Within PBE+D3(BJ), Mo1 S4 W1 in P-6m2 (under uniaxial strain of +1% in the [11-20] direction) is found to have a cell length a of 3.154 Å, a lattice parameter c of 12.09 Å, a ρ of 6.471 g/cm3, a nearest-neighbor distance averaged over all atoms of 2.400 Å, a shortest center-to-vertex distance in the W coordination polyhedron of 2.404 Å and a longest W bond length in the first coordination shell of 2.412 Å. Within r2SCAN+rVV10, Cl3 Cs1 Ge1 in R3m is found to have an average volume per atom of 30.6 A^3/atom. As measured, Cd0.5Zn0.5S0.5Se0.5 (wurtzite, P63mc) has a band gap of 2.45 eV (film, 300 K, optical transmission). Within HSE06@PBE, Cd1 S1 Se1 Zn1 in P3m1 is found to have a computed energy band gap of 2.21 eV. Experimentally, unstrained Ge1 In2 Na2 S6 (Cc) has a volume of 25.07 Å³/atom (293 K, diffraction). Ge1 In2 Na2 S6 in Cc (under uniaxial strain of +0.75% in the [100] direction) was studied in PET-OMAD-S (machine-learned potential), where its average volume per atom equals 25.3 A^3/atom. As measured, ZnS (P63mc) has a = 3.823 Å (298 K, powder X-ray diffraction) and a density of 4.09 g/cm³ (wurtzite 2H, X-ray density). wurtzite ZnS in P63mc was studied in PBE, where its cell length a equals 3.845 Å, its lattice parameter c equals 6.306 Å, its ρ equals 4.008 g/cm3 and its nearest-neighbor distance averaged over all atoms equals 2.357 Å. Al4 As3 P1 in P-43m (under uniaxial strain of +2% in the [001] direction) was studied in GFN1-xTB (tight binding), where its average volume per atom equals 21.7 A^3/atom. Measurements on Nb5Si3 (I4/mcm) find a density of 7.13 g/cm³ (α, X-ray) and a = 10.01, c = 5.07 Å (β, tetragonal). Nb5Si3 in I4/mcm was studied in PBE, where its ρ equals 7.027 g/cm3, its nearest-neighbor distance averaged over all atoms equals 2.573 Å, its cell length a equals 6.598 Å, its lattice parameter c equals 11.92 Å and its average Si-site bond length (first coordination sphere) equals 2.667 Å. In the lab, S1 Se1 Sn1 (alloy, P-3m1) shows a band gap of 1.59 eV (nanostructure, diffuse reflectance). Within B3LYP, S1 Se1 Sn1 in P2/m is found to have a computed energy band gap of 1.85 eV.